Compound  Space group  System  Functional  Result  measured
Ca2CdTe2S  Immm  -  WC  min. optical phonon freq. at Γ (imag. as negative) -78.57 cm⁻¹  -
Ca2RhLiN  P4/mmm  on the lattice of Ca2RhAgN  r2SCAN  mean nearest-neighbour (NN) spacing 2.393 Å; average distance from the Li site to its 22 nearest neighbors 3.600 Å  -
H₂S₃SeY₂  Pm  -  PET-OMat-S+D3(BJ) (machine-learned potential)  min. optical phonon freq. at Γ (imag. as negative) 49.88 cm⁻¹  -
BeZr  Cmcm  -  PBEsol+SOC  density of states within about 0.2 eV of the Fermi energy 1.354 states/eV per atom; mean Fermi velocity ⟨vF⟩ 2.654 10⁵ m/s  -
FeIr2  P-3m1  -  HSE06  computed E_gap 0.00 eV  -
AgAu  P-3m1  -  PBEsol  phonon-limited in-plane resistivity ρab at 300 K 2.601 uOhm cm; phonon-limited resistivity along the c axis at 300 K 3.750 uOhm cm; λep 0.194; electronic mean free path at T = 300 K 31.77 nm  -
CFO₃RbSr  P-6m2  -  r2SCAN  E_f -2.62 eV/atom  -
Ag₃LiO₂  Amm2  -  MACE-MPA-0 (machine-learned potential)  cell volume per atom 14.7 Å³ per atom  Ag3LiO2 (Ibam): volume 14.10 Å³/atom (diffraction)